{"compound": "La2CoFeSi4", "space_group": "Amm2", "method": "PET-OMat-S (machine-learned potential)", "K0 [GPa]": 101}
{"compound": "V3Cr3Ge2", "space_group": "Pmm2", "method": "LDA", "near-Fermi-level density of states (DOS, window half-width ≈ 0.2 eV) [states/eV per atom]": 0.484}
{"compound": "NiCu4", "space_group": "P42/m", "method": "r²SCAN", "near-Fermi-level density of states (DOS, window half-width ≈ 0.4 eV) [states/eV per atom]": 0.461}
{"compound": "Na2SnSeTe", "space_group": "P21/m", "method": "r²SCAN", "average Na-site bond length (first coordination sphere) [Å]": 3.179}
{"compound": "MnHfF6", "space_group": "Fm-3m", "system": "↑↑↓↓ spin order", "method": "r2SCAN0", "theoretical Eg [eV]": 7.31}
{"compound": "cobalt metal", "space_group": "Fm-3m", "method": "PET-OMat-S (machine-learned potential)", "modulus of rigidity (Hill average) [GPa]": 97.31, "Hill-averaged Young's modulus [GPa]": 244.9, "C11 [GPa]": 240.7, "C12 [GPa]": 132.7, "C44 [GPa]": 144.3, "VRH Poisson's ratio": 0.258, "measured": "Young's modulus = 199.7 GPa (β (fcc), 298 K), C11 = 225 GPa (298 K), C12 = 160 GPa (298 K), C44 = 92 GPa (298 K), Poisson's ratio = 0.337 (β (fcc), 298 K); Co (P63/mmc): shear modulus = 80 GPa (298 K)"}
{"compound": "Ge7Si6C3", "space_group": "R3m", "method": "MACE-MPA-0 (machine-learned potential)", "enthalpy of formation [eV per atom]": 0.36}
{"compound": "post-perovskite magnesium metagermanate", "space_group": "Cmcm", "method": "MN15-L", "median energy of optical transitions [eV]": 12.27}
{"compound": "CoFe", "space_group": "Pmma", "method": "mBEEF", "remark": "not the ground state", "near-Fermi-level density of states (DOS, window half-width ≈ 0.2 eV) [states/eV per atom]": 1.032, "average Fermi velocity [10⁵ m/s]": 2.649, "spin polarization near the Fermi level [%]": -75.41, "maximum site-projected spin moment [Bohr magnetons]": 2.629, "measured": "CoFe (CuZn type, Pm-3m): ordered moment = 3 μB (for Fe, ordered state)"}
{"compound": "BaNbAs2", "space_group": "P63/mmc", "method": "SevenNet-l3i5 (machine-learned potential)", "frequency of the lowest Γ-point optical mode (negative values denote imaginary frequencies) [cm-1]": 48.37}
{"compound": "OsMn2Al3", "space_group": "P4/mmm", "method": "PBEsol", "near-Fermi-level density of states (DOS, window half-width ≈ 0.2 eV) [states/eV per atom]": 0.830, "spin polarization near the Fermi level [%]": -66.08, "maximum site-projected spin moment [Bohr magnetons]": 2.056, "orbital contribution to the magnetic moment of the most magnetic element [Bohr magnetons]": 0.038}
{"compound": "ZrRu2N", "space_group": "P4/nmm", "method": "PBEsol", "enthalpy of formation [eV per atom]": -0.69}
{"compound": "gamma-lead tetragermanate", "system": "uniaxially strained by +1.2% along [100]", "method": "PBEsol", "remark": "doubtful", "hole effective mass (harmonic mean over directions) [m_0]": 2.986}
{"compound": "V5B2C2", "space_group": "P63/mmc", "method": "PBE", "net spin moment [μ_B/atom]": 0.00}
{"compound": "La3YLu2O9", "space_group": "P3m1", "system": "(10-10) plane strained biaxially by -3%", "method": "PBEsol", "theoretical Eg [eV]": 3.54}
{"compound": "SrNi2P2", "space_group": "I4/mmm", "system": "(110) plane strained biaxially by +2.4%", "method": "LDA", "near-Fermi-level density of states (DOS, window half-width ≈ 0.2 eV) [states/eV per atom]": 0.655}
{"compound": "SrPtI6", "space_group": "R-3m", "method": "TASK", "theoretical smallest direct gap [eV]": 0.745}
{"compound": "trinickel tetraselenide", "space_group": "C2/m", "system": "fixed Pd3Se4 cell", "method": "r²SCAN", "nearest-neighbor distance averaged over all atoms [Å]": 2.459, "average Ni-site bond length (first coordination sphere) [Å]": 2.626}
{"compound": "Na3Ba3As2Bi", "space_group": "P-62m", "system": "P = 4.5 GPa", "method": "LDA", "theoretical Eg [eV]": 0.63}
{"compound": "PtZn8", "space_group": "I4/mmm", "system": "(001) plane strained biaxially by -1%", "method": "r²SCAN", "remark": "doubtful", "energy relative to the unstrained structure [meV per atom]": 1.330}
{"compound": "SrBi2O6", "space_group": "P-31m", "system": "uniaxial [11-20] strain of +3%, laterally clamped", "method": "mBJ", "theoretical Eg [eV]": 2.28, "measured": "unstrained SrBi2O6 (P-31m): optical gap = 1.93 eV (diffuse reflectance)"}
{"compound": "Fe3Co2Pt", "space_group": "P-3m1", "method": "PBEsol", "near-Fermi-level density of states (DOS, window half-width ≈ 0.2 eV) [states/eV per atom]": 1.055, "spin polarization near the Fermi level [%]": -73.55, "maximum site-projected spin moment [Bohr magnetons]": 2.725}
{"compound": "NaAgI6", "space_group": "P-1", "system": "(001) plane strained biaxially by +1.5%", "method": "r²SCAN", "theoretical smallest direct gap [eV]": 0.504}
{"compound": "Zn3PrBi2", "space_group": "P-3m1", "system": "+3.6% biaxial strain in the (0001) plane, other dimensions held", "method": "r²SCAN", "near-Fermi-level density of states (DOS, window half-width ≈ 0.2 eV) [states/eV per atom]": 0.905, "spin polarization near the Fermi level [%]": 67.57, "maximum site-projected spin moment [Bohr magnetons]": 2.144}
{"compound": "Ni3Cu", "space_group": "Pmm2", "method": "LDA", "near-Fermi-level density of states (DOS, window half-width ≈ 0.2 eV) [states/eV per atom]": 1.445, "average Fermi velocity [10⁵ m/s]": 1.873, "spin polarization near the Fermi level [%]": -67.26, "maximum site-projected spin moment [Bohr magnetons]": 0.490, "magnetocrystalline anisotropy energy (MAE, easy axis positive) [meV per atom]": -0.018, "K_MCA (> 0 for an easy axis) [MJ/m³]": -0.282}
{"compound": "LaRh2Si2", "space_group": "I4/mmm", "method": "r²SCAN", "near-Fermi-level density of states (DOS, window half-width ≈ 0.4 eV) [states/eV per atom]": 0.496, "highest zone-center phonon frequency of the computed cell [cm-1]": 340.6}
{"compound": "LaZn2", "space_group": "Imma", "system": "(010) plane strained biaxially by +0.75%", "method": "PBEsol", "theoretical Eg [eV]": 0.00}
{"compound": "ordered Mg0.5Cd0.5Se0.5Te0.5", "space_group": "R3m", "method": "PBEsol", "C13 [GPa]": 28.73, "C33 [GPa]": 66.06, "C44 [GPa]": 11.68, "VRH Poisson's ratio": 0.353, "polycrystalline longitudinal elastic wave velocity vl [km/s]": 3.608, "transverse sound velocity vt of the polycrystalline aggregate [km/s]": 1.721}
{"compound": "TiP2O6F2", "space_group": "P-3", "method": "r2SCAN+D3(BJ)", "enthalpy of formation [eV per atom]": -2.85}
{"compound": "orthorhombic Ti3Sn", "system": "P = 8 GPa", "method": "LDA", "cell volume per atom [Å3/atom]": 16.0}
{"compound": "MgTiH6", "space_group": "R-3", "method": "HSE06", "theoretical Eg [eV]": 0.00}
{"compound": "BaRhWO6", "space_group": "P312", "method": "WC", "near-Fermi-level density of states (DOS, window half-width ≈ 0.2 eV) [states/eV per atom]": 0.507, "spin polarization near the Fermi level [%]": -81.17, "maximum site-projected spin moment [Bohr magnetons]": 0.596}